| Crystal | Space group | Case | experimental value | Method | Calculated Eg [eV] |
|---|---|---|---|---|---|
| NaLiBe₂Sb₂ | #164 | uniaxial [112̄0] strain of +1.2% | - | evGW0@r2SCAN | 1.60 |
| fluorite-type LaH₂ | #225 | biaxially strained by +2% in the (110) plane | unstrained LaH2 (Fm-3m): band gap 0 eV (metallic, no gap) | r²SCAN | 0.00 |
| hexagonal Ge₂Bi₂Te₅ | - | - | - | rVV10 | 0.56 |
| Ti₈PbGe₃ | #44 | - | - | HSE06 | 0.00 |
| Cd2ZnSe3 | P3m1 | - | Cd2ZnSe3 (alloy, P63mc): band gap 1.99 eV (295 K, photoluminescence) | mTASK | 2.25 |
| Y₂Ga₂AlN₅ | #166 | using the Y₂Sc₂AlN₅ cell parameters | - | HSE06 | 2.06 |
| PbCdSe2 | R3m | - | - | HSE06 | 1.69 |
| Zr2TiS5Se | Cm | - | - | r2SCAN+rVV10 | 0.69 |
| MgCdSeS | #25 | biaxially strained by -2.25% in the (001) plane | - | HSE03 | 1.31 |
| half-Heusler ScPtSb | - | - | - | PBEsol | 0.67 |
| NiCuSn4 | P4/mmm | - | - | LDA | 0.00 |
| Zr3SnO8 | P-43m | - | - | HSE12s+SOC | 6.17 |
| In₂GaAuO₆ | #2 | - | - | HSE06 | 3.04 |
| PtPdCoNi | #74 | - | - | HSE06 | 0.00 |
| W₂Mo | #63 | - | - | LAK | 0.00 |
| LiSr₂NS | #123 | - | - | MN12-SX | 1.08 |
| K₂NaPO₄ | #82 | - | - | r²SCAN | 4.84 |
| ZrTaSi2 | P21/m | - | - | HISS | 0.00 |
| CdSO₄ | #63 | using the CaSO₄ cell parameters | - | LDA | 2.85 |
| M'-LuTaO₄ | - | biaxially strained by +2.4% in the (100) plane | - | DD-RSH-CAM | 7.16 |
| Ti3Co2Cu | P4/mmm | -1.5% biaxial strain in the (001) plane | - | PBEsol | 0.00 |
| W₃Al₂ | #127 | using the Ta₃Al₂ cell parameters | - | HISS+SOC | 0.00 |
| WSn₃S₅Se₃ | #6 | - | - | HISS | 0.00 |
| Si₃GeTe₄I₄ | #1 | biaxially strained by -0.75% in the (010) plane | - | r2SCAN+rVV10 | 0.99 |
| ScGeSb | #129 | - | - | HISS | 0.00 |
| Sn₂Pb₂S₂TeSe | #6 | uniaxial [100] strain of +1.2% | - | evGW0@r2SCAN | 1.06 |
| 2H-WS₂ | - | uniaxial [11̄00] strain of +2% | unstrained WS2 (2H, P63/mmc): band gap 1.4 eV (bulk, indirect) | r2SCAN+rVV10 | 1.09 |
| HfTi₄S₁₀ | #12 | - | - | GW (G0W0 from r2SCAN) | 0.98 |
| GaAl2P3 | I-4m2 | - | - | PBE0 | 2.91 |
| SiAsS | #2 | uniaxial [100] strain of +1.2% | - | DD-r2SCANH | 2.27 |
| Sb2S2Se | R-3m | at 1.5 GPa | Sb2S2Se (alloy, Pnma): band gap 1.42 eV (film, optical transmission) | r2SCAN+D3(BJ) | 0.49 |
| SrHfN2 | R-3m | on the lattice of CaHfN2 | - | TASK | 1.11 |